First-principles data

formula, space group, system, experimental value, method, calculated bandgap energy [eV]
InPd₂Y₂(100) surface, P4/mbm, 15.3 Å film, -, r²SCAN+SOC, 0.0
ZnIr₂Sc₃(110) surface, P4/mmm, 4.5 Å film, -, HSE06 hybrid DFT, 0.0
PtSnHfSe₆, R3, "two-dimensional crystal, 3 layers", -, HISS, 1.8
fluorite-type In₂Pt(311) surface, -, 5.8 Å film, -, DFT (PBEsol), 0.0
Tl₂HSBr(100) surface, P2₁/m, 6.0 Å film, -, DFT-LDA, 2.1
VMo3Ga2C2, P3m1, "(11-20) surface, 6.0 Å film", -, HSE06 hybrid DFT, 0.0
ZrSnS₃, Pnma, -, "band gap 1.21 eV (powder, optical measurement)", HISS, 2.0
SnNiCuAg(101̄0) surface, R3̄m, 6.3 Å film, -, HISS, 0.0
AuPS₂, Pm, -, -, DFT-LDA, 0.4
AgMgBaGe₂(100) surface, I4̄m2, 6.8 Å film, -, DFT (PBEsol), 0.0
BaSI, C2/m, -, -, HSE06 hybrid DFT, 2.6
tolovkite (IrSbS), P2₁3, -, -, DFT (PBEsol), 1.3
AgAuZrHf(110) surface, P4mm, 7.3 Å film, -, r2SCAN meta-GGA, 0.0
Cd₂ZnBe₃Se₃Te₃(101̄0) surface, P31m, 12.2 Å film, -, sX-LDA, 2.4
GaSiO₃(101̄1) surface, P3̄1m, 10.1 Å film, -, DFT (PBEsol), 3.2
MgTe₂(010) surface, Pnnm, 17.6 Å film, -, HSE06 hybrid DFT, 1.4
Al₃AgAs₂Te₂, P4̄m2, -, -, TPSS, 1.0
BiInTe₂, R3m, -, -, HISS, 0.5
FeRhCaAsP, C2, -, -, HSE06 hybrid DFT, 0.0
Ba2MgF6, -, "(100) film, about 8 Å thick (on the ordered crystal's own axes), with Cl for the outermost F", -, HSE06 hybrid DFT, 6.4
Y₃CBi, P6₃/mmc, -, -, DFT (PBEsol), 0.0
BeCd₅S₃Te₃, Cm, -, -, r²SCAN50, 4.0
In₃Y₄Mg, -, "(100)-oriented film, about 10 Å thick ({110} on the underlying cubic axes)", -, HSE12s, 0.0
Sn₃CdTe₄(110) surface, P4/mmm, 15.5 Å film, "Sn3CdTe4 (rock salt, Fm-3m): optical gap 0.8 eV (film, direct, optical transmittance)", TASK, 0.0